Computed values

According to r²SCAN+D3(BJ)-ATM, Ca4AuAgN2 (Amm2, No. 38) has a volume of 19.6 Å³ per atom.
At the DFT-PBEsol level, Mg3CdB8 (P6/mmm, No. 191) shows a volume of 9.8 Å³ per atom.
At the r²SCAN+rVV10 level, BaCaBi (P4/nmm, No. 129) shows a volume of 38.5 Å³ per atom.
According to PET-OMat-S (machine-learned potential), Ca3In3Sn2 (Cmcm, No. 63) has a volume of 29.1 Å³ per atom.
At the DFT (r2SCAN) level, Ta5Cu (P-1, No. 2) shows a volume of 17.1 Å³ per atom.
At the PET-OMAD-S (machine-learned potential) level, Zr2Si (P-62m, No. 189) shows a volume of 19.2 Å³ per atom. In the lab, Zr2Si (I4/mcm) shows a volume of 19.29 Å³/atom (diffraction).
At the DFT (r2SCAN) level, AgCdPS4 (C2) shows a volume of 24.4 Å³ per atom.
At the hybrid DFT (HSE06) level, Sc2Zr2Se3S3 (Pm) shows a volume of 23.0 Å³ per atom.